Simulation summary

InMnF3 (Ama2, No. 40), (100)-oriented surface, 4.1 Å thick film by HSEsol (remark: not the ground state) -> E_vac − E_VBM 6.49 eV
NpSi (Cmcm, No. 63), (001)-oriented surface, 13.6 Å thick film by DFT-PBEsol -> surface energy σ 1.74 J m⁻²
calcium orthostannate (Pbam, No. 55), Mn incorporated on the Ca sublattice, on 1 of 8 sublattice sites by DFT-r2SCAN -> total spin magnetic moment of the cell 5 μ_B, largest atomic spin magnetic moment 4.441 μ_B
ferropseudobrookite (iron dititanate), (001)-oriented surface, 5.0 Å thick film by DFT-PBEsol -> surface energy σ 1.34 J m⁻²
Ti2VC (P6_3/mmc, No. 194) by DFT-PBEsol -> enthalpy of formation -0.34 eV per atom
CsLaTe2 (R-3m) by DFT-r2SCAN -> a-axis lattice constant 4.769 angstrom, unit cell dimension c 26.76 angstrom
Ta2AlO6 (P4_2/mnm, No. 136) by r²SCAN+rVV10 -> mean atomic volume 10.6 Å³ per atom
MgCu2SiS4 (Pmn21), Re substituting for Cu, 1 in 8 by DFT (LDA) (remark: doubtful: differences from other cells or methods may come from unequal k-meshes, smearings or other settings) -> largest atomic spin magnetic moment 1.113 μ_B
SrPd4Al8 (C2/m), Au substituting for Pd, 1 in 8 by OFR2 (remark: doubtful: it includes the strain energy of another functional's geometry) -> substitution energy E_sub 0.86 eV
NbPtS4 (P2/m, No. 10) by DFT (LDA) (remark: doubtful: it includes the strain energy of another functional's geometry) -> enthalpy of mixing ΔH_mix from the P-3m1 end members PtS2 and NbS2 168.2 meV/atom
Sc3Ir3Ge2Si (P31m, No. 157), neutral Sc-on-Ir antisite, pure-element reservoirs, 27-atom supercell by rMS-RPBEl (remark: doubtful: it includes the strain energy of another functional's geometry) -> defect formation enthalpy ΔHf 1.28 eV
Ti6ZnBi (Pm-3, No. 200), neutral Zn-on-Bi antisite, pure-element reservoirs, 32-atom supercell by DFT-PBEsol -> defect formation enthalpy ΔHf -0.06 eV
Pt3Zn2 (R-3m, No. 166) by DFT-HSE06 -> density of electronic states g(E) within roughly 0.2 eV on either side of the Fermi level 0.390 states/eV per atom
Sr2Ag3Zn (Fmmm), Ba substituting for Sr (next to 8 Ag and 4 Zn), 1 in 12 by BEEF-vdW -> density of electronic states g(E) within roughly 0.4 eV on either side of the Fermi level 0.521 states/eV per atom
LiBa2GaS4 (P2_1/m, No. 11), Br incorporated on the S sublattice (site 1 of 3), on 1 of 16 sublattice sites by DFT-r2SCAN -> total spin magnetic moment of the cell 1 μ_B, largest atomic spin magnetic moment 0.225 μ_B
cadmium oxide (P6_3/mmc, No. 194), (0001)-oriented surface, 4.7 Å thick film by HSE12 (remark: doubtful: this k-mesh is coarse for a metal) -> E_vac − E_VBM 6.21 eV
Cd2SnBr6 (C2/m, No. 12), neutral Sn-on-Cd antisite, pure-element reservoirs, 36-atom supercell by rVV10 -> defect formation enthalpy ΔHf 0.23 eV
LiHAlPO5 (P-1, No. 2), Sn incorporated on the P sublattice, on 1 of 4 sublattice sites by DFT-PBEsol -> substitution energy E_sub 6.99 eV
BaLa2SnO6 (P2_1/c, No. 14) by HISS -> calculated VBM–CBM gap 5.86 eV
MoCoRhCu (I-4m2) by DFT-r2SCAN -> transverse acoustic velocity vT in polycrystalline form 3.079 km/s, elastic Debye temperature θD 440.9 K
PtZn3 (Pmmn, No. 59), Au incorporated on the Pt sublattice, on 1 of 8 sublattice sites by PET-OMat-S (machine-learned potential) -> substitution energy E_sub 0.86 eV
CsKNa2Te2 (P-3m1, No. 164), (10-10)-oriented surface, 18.5 Å thick film by mBEEF -> E_vac − E_VBM 4.39 eV
LiMnPO4 (Cmcm), neutral P vacancy, 28-atom cell by DFT-r2SCAN (remark: not the ground state) -> total spin magnetic moment of the cell 15 μ_B, largest atomic spin magnetic moment 3.335 μ_B
Sr2Ag4ZnAl3 (P-4m2, No. 115), Ge incorporated on the Al sublattice (4-fold site), on 1 of 12 sublattice sites by PET-OMat-S (machine-learned potential) -> substitution energy E_sub -0.04 eV
Ga2Al2NP3 (Cm, No. 8), (010)-oriented surface, 7.3 Å thick film by DFT-PBEsol -> calculated VBM–CBM gap 1.54 eV
Mn2Zr2CGe2 (I4/mmm), (100) surface, 7.6 Å film by HSE03 -> calculated VBM–CBM gap 0.00 eV
K2NaNbO4 (I-4, No. 82), (100)-oriented surface, 11.4 Å thick film by BEEF-vdW (remark: doubtful: it includes the strain energy of another functional's geometry) -> surface energy σ 0.45 J m⁻²
BaHfV2O8 (P-3m1, No. 164), Mo incorporated on the vanadium sublattice, on 1 of 6 sublattice sites by MS0 -> total spin magnetic moment of the cell 0.998 μ_B, largest atomic spin magnetic moment 0.236 μ_B
MgCd2SSe2 (Immm, No. 71), (010)-oriented surface, 11.0 Å thick film by DFT-PBEsol -> calculated VBM–CBM gap 0.59 eV
4H-germanium, Ti at a substitutional site (site 2 of 2), on 1 of 32 sublattice sites by DFT-HSE06 -> calculated max. energy gap near EF 0.719 eV, calculated occupied-unoccupied gap 0.719 eV
antiferrodistortive strontium titanate, vanadium incorporated on the Sr sublattice, on 1 of 8 sublattice sites by DFT-HSE06 (remark: doubtful) -> calculated max. energy gap near EF 1.437 eV; vs experiment: undoped SrTiO3 (perovskite, I4/mcm): band gap 3.26 eV (single crystal, 3 K, optical absorption)
In2Se (P-3m1), (10-10) surface, 10.5 Å film by DFT-r2SCAN -> density of electronic states g(E) within roughly 0.2 eV on either side of the Fermi level 0.189 states/eV per atom